[r²SCAN+rVV10] Ru2ZnSn (P63/mmc): mean atomic volume = 16.2 Å³/atom
[r²SCAN] lithium bismuth tin oxide (Li₃BiSn₂O₈) (P4₃2₁2, #96): mean atomic volume = 11.9 Å³/atom
[r²SCAN] thulium beryllium oxide (Tm₂BeO₄) (Pnma, #62): mean atomic volume = 12.4 Å³/atom
[r²SCAN] Ca₆Y₄CoNi₁₅GaSi₃ (P1̄, #2): mean atomic volume = 15.5 Å³/atom
[r²SCAN] Nb₂CoAl₃ intermetallic (Pmna, #53): mean atomic volume = 14.8 Å³/atom
[r²SCAN] cesium zirconium selenide (CsZr₃Se₆) (Cm, #8): mean atomic volume = 33.9 Å³/atom
[r²SCAN+rVV10] magnesium mercury sulfide (Mg₂HgS₃) (Cmc2₁, #36): mean atomic volume = 23.5 Å³/atom
[r²SCAN+rVV10] barium gallium selenide (Ba₃GaSe₅) (C2/m, #12): mean atomic volume = 30.9 Å³/atom
[r²SCAN] LiRh₄In₃Ga₂ intermetallic (Cmmm, #65): mean atomic volume = 15.4 Å³/atom
[r²SCAN+U] CsCoGeO₄ (Pna2₁, #33): mean atomic volume = 18.0 Å³/atom
[r²SCAN] lanthanum palladium thorium sulfide (LaPd₆ThS₈) (Pm3̄, #200): mean atomic volume = 19.3 Å³/atom
[r²SCAN+rVV10] K₅LiIn₂NHS₅ (Cc, #9): mean atomic volume = 25.2 Å³/atom
[r²SCAN+rVV10] La₃NTe (Pnma, #62): mean atomic volume = 26.8 Å³/atom
[HSE06] double perovskite Ba2MgWO6 (Fm-3m): mean atomic volume = 13.3 Å³/atom; vs experiment: volume = 13.32 Å³/atom (diffraction)
[r²SCAN] Bi₂Sb₂SiO₈ (Pcca, #54): mean atomic volume = 15.4 Å³/atom
[r²SCAN+rVV10] strontium cadmium arsenide (SrCd₂As₂) (Pnma, #62): mean atomic volume = 25.6 Å³/atom
[r²SCAN] Ba₇GdAlZrTi₆O₂₄ (R3m, #160): mean atomic volume = 12.9 Å³/atom
[r²SCAN+rVV10] rocksalt CaTe (Fm3̄m, #225): mean atomic volume = 32.0 Å³/atom; vs experiment: volume = 31.93 Å³/atom (diffraction)
[HSEsol] LiLaCdTeO₆ (Pc, #7): mean atomic volume = 11.9 Å³/atom
[r²SCAN+rVV10] NaC₄Bi₂Se (P2/m, #10): mean atomic volume = 20.5 Å³/atom
[r²SCAN] lutetium indium fluoride (LuInF₆) (P2₁/m, #11): mean atomic volume = 11.6 Å³/atom
[r²SCAN] KMo2O5 (Pnma): mean atomic volume = 13.9 Å³/atom
[r²SCAN] lithium zirconium nitride (Li₂ZrN₂) (R3̄m, #166): mean atomic volume = 10.5 Å³/atom
[r²SCAN] Hf₂CN (Fd3̄m, #227): mean atomic volume = 12.1 Å³/atom
[r²SCAN] Ag₂ZnSiTe₄ (I4̄, #82): mean atomic volume = 29.9 Å³/atom
[r²SCAN] WNi₅Cu₃ intermetallic (Pmmn, #59): mean atomic volume = 11.3 Å³/atom
[r²SCAN] Cu₃Mg₂AsO₆ (C2/m, #12): mean atomic volume = 10.9 Å³/atom
[r²SCAN] vanadium germanide (V₅Ge₃) (P6₃/mcm, #193): mean atomic volume = 14.3 Å³/atom; vs experiment: volume = 14.23 Å³/atom (diffraction)
[r²SCAN] lanthanum rhenium iridium silicide (LaReIrSi₂) (I4̄m2, #119): mean atomic volume = 18.1 Å³/atom
[r²SCAN] calcium neodymium ruthenium oxide (CaNd₃Ru₄O₁₂) (Pm, #6): mean atomic volume = 12.0 Å³/atom
[r²SCAN] GdNb4Se8 (P63/mmc): mean atomic volume = 23.6 Å³/atom
[r²SCAN+rVV10] calcium scandium oxide (Ca₂Sc₂O₅) (R3̄m, #166): mean atomic volume = 12.4 Å³/atom